DFT results

AlInP2 (P-4m2)
functional: DFT (PBEsol)
isotropic average of the lattice thermal conductivity tensor at 300 K: 32.80 W m⁻¹ K⁻¹
in-plane (⊥ c) lattice thermal conductivity at 300 K: 36.48 W m⁻¹ K⁻¹
c-axis κ_lat at 300 K: 25.43 W m⁻¹ K⁻¹
directionally averaged lattice thermal conductivity at 300 K without isotope scattering: 32.88 W m⁻¹ K⁻¹

NaSrAs (P-62m)
functional: PET-MAD-S 1.6 (machine-learned potential)
isotropic average of the lattice thermal conductivity tensor at 300 K: 2.305 W m⁻¹ K⁻¹
in-plane (⊥ c) lattice thermal conductivity at 300 K: 1.996 W m⁻¹ K⁻¹
c-axis κ_lat at 300 K: 2.922 W m⁻¹ K⁻¹
directionally averaged lattice thermal conductivity at 300 K without isotope scattering: 2.308 W m⁻¹ K⁻¹

Zn2SSe (P-4m2)
functional: PET-OMat-S (machine-learned potential)
isotropic average of the lattice thermal conductivity tensor at 300 K: 15.42 W m⁻¹ K⁻¹
in-plane (⊥ c) lattice thermal conductivity at 300 K: 15.79 W m⁻¹ K⁻¹
c-axis κ_lat at 300 K: 14.69 W m⁻¹ K⁻¹
directionally averaged lattice thermal conductivity at 300 K without isotope scattering: 16.11 W m⁻¹ K⁻¹

TiSi2C3 (P3m1), (0001)-plane biaxial strain: +0.75%
functional: PET-OMat-S (machine-learned potential)
isotropic average of the lattice thermal conductivity tensor at 300 K: 99.49 W m⁻¹ K⁻¹
in-plane (⊥ c) lattice thermal conductivity at 300 K: 122.2 W m⁻¹ K⁻¹
c-axis κ_lat at 300 K: 54.13 W m⁻¹ K⁻¹
directionally averaged lattice thermal conductivity at 300 K without isotope scattering: 110.5 W m⁻¹ K⁻¹

ScAlN2 (P3m1)
functional: PET-OMat-S+D3(BJ) (machine-learned potential)
isotropic average of the lattice thermal conductivity tensor at 300 K: 69.04 W m⁻¹ K⁻¹
in-plane (⊥ c) lattice thermal conductivity at 300 K: 73.54 W m⁻¹ K⁻¹
c-axis κ_lat at 300 K: 60.05 W m⁻¹ K⁻¹
directionally averaged lattice thermal conductivity at 300 K without isotope scattering: 69.08 W m⁻¹ K⁻¹

zinc-blende ZnTe
functional: DFT (PBEsol)
isotropic average of the lattice thermal conductivity tensor at 300 K: 22.14 W m⁻¹ K⁻¹
directionally averaged lattice thermal conductivity at 300 K without isotope scattering: 23.44 W m⁻¹ K⁻¹
lab value: thermal conductivity = 18 W/(m K) (300 K)

antifluorite Li2S (Fm-3m)
functional: DFT (PBEsol)
isotropic average of the lattice thermal conductivity tensor at 300 K: 13.41 W m⁻¹ K⁻¹
directionally averaged lattice thermal conductivity at 300 K without isotope scattering: 13.98 W m⁻¹ K⁻¹

zinc-blende GaAs (F-43m), -1.5% uniaxial strain along [001]
functional: DFT (PBEsol)
isotropic average of the lattice thermal conductivity tensor at 300 K: 37.05 W m⁻¹ K⁻¹
in-plane (⊥ c) lattice thermal conductivity at 300 K: 37.11 W m⁻¹ K⁻¹
c-axis κ_lat at 300 K: 36.91 W m⁻¹ K⁻¹
directionally averaged lattice thermal conductivity at 300 K without isotope scattering: 37.82 W m⁻¹ K⁻¹
lab value: unstrained GaAs (F-43m): thermal conductivity = 0.46 W/(cm K) (high resistivity), thermal conductivity = 45 W/(m K) (300 K), thermal conductivity = 0.46 W/(cm K) (300 K)